Calculated properties

Compound	Symmetry	Case	Method	Remark	Result	expt.
Cr2Ir	Cmcm	-	r2SCAN	doubtful: the average over energy may be far from the value at the Fermi level itself, and can even change the other way	electronic DOS in a window of about ±0.2 eV centered on the Fermi energy 1.060 states/eV per atom	-
FeRh2In	P4/mmm	spins up-up-down	PBEsol	-	⟨dNN⟩ 2.672 Å	-
La2YAu3O6	C2/m	-	PBEsol	-	hole effective mass (harmonic mean over directions) 1.334 mₑ	-
Sn3S2Se4	P3m1	-	MACE-MPA-0+D3(BJ) (machine-learned potential)	without LO-TO splitting	maximum zone-center phonon frequency (no LO-TO splitting) 305 1/cm	-
La12PdAuIn4	P-62m	-	PET-OMat-S (machine-learned potential)	-	formation energy per atom -0.43 eV per atom	-
SnSeO	P3_1	-	HSE06	-	theoretical band gap 2.07 eV	-
Mo3Rh4Ir	Cmm2	-	OFR2	-	formation energy per atom -0.14 eV per atom	-
CoNiAg6	Cmmm	-	PET-OMat-S (machine-learned potential)	-	mean atomic volume 16.2 Å³/atom	-
MgCd3O4	Pmmm	+3% biaxial strain in the (001) plane	r2SCAN	doubtful: two programs disagree under PBEsol	E(ε) − E(0) 15.59 meV/atom	-
Hf2Ti3CN4	I4mm	-2% biaxial strain in the (110) plane	PBEsol	-	electronic DOS in a window of about ±0.2 eV centered on the Fermi energy 0.337 states/eV per atom; E(ε) − E(0) 18.61 meV/atom; average in-plane stress (tensile positive) -14.67 GPa	-
V2Rh2GaAl	P-6m2	-	r2SCAN	-	formation energy per atom -0.57 eV per atom	-
Ga5N4P	I-4m2	-0.5% biaxial strain in the (001) plane	SevenNet-0 (machine-learned potential)	-	mean atomic volume 13.4 Å³/atom	-
CoTi2S4	C2/m	-	GFN1-xTB (tight binding)	doubtful: it relaxed to a cell whose proportions differ from the given one's by over 8%	theoretical band gap 0.00 eV	-
Co2Si	Fm-3m	-	TPSS	-	net magnetization 0.12 μB/atom	-
CdSnO3	Pnma	-	optPBE-vdW	-	theoretical band gap 1.01 eV	band gap 3.0 eV (powder)
CTe2	Pbcn	-	r²SCAN+rVV10	doubtful: it includes the strain energy of another functional's geometry	formation energy per atom 1.14 eV per atom	-
RbYbO2	R-3m	-	mBJ	doubtful	hole effective mass (harmonic mean over directions) 1.835 mₑ	-
PtSeO4	Cmcm	-	HSE06	-	theoretical smallest valence-to-conduction band gap at the same k-point 1.601 eV; hole effective mass (harmonic mean over directions) 2.984 mₑ	-
Co3Ni	P4/mmm	-	PBEsol	-	formation energy per atom 0.01 eV per atom	-
CuAl2-type Cr2B	-	at 3 GPa	r2SCAN	-	mean atomic volume 9.1 Å³/atom	Cr2B (I4/mcm) at ambient pressure: volume 9.67 Å³/atom (diffraction)
AlO	Imm2	-2% biaxial strain in the (010) plane	PET-OMAD-S+D3(BJ) (machine-learned potential)	-	E(ε) − E(0) 8.884 meV/atom; average in-plane stress (tensile positive) -4.984 GPa	-
C13H16Ru	P2_12_12_1	at 8 GPa	rVV10	-	electron effective mass 3.99 mₑ	-
Pb3Ge2Sn	I-4m2	-	PBEsol	-	C33 50.45 GPa; C44 16.91 GPa; longitudinal sound speed in the polycrystalline material 2.773 km s⁻¹	-
Nb3MoAs6	Cm	-	PET-OMAD-S (machine-learned potential)	-	mean atomic volume 18.1 Å³/atom	-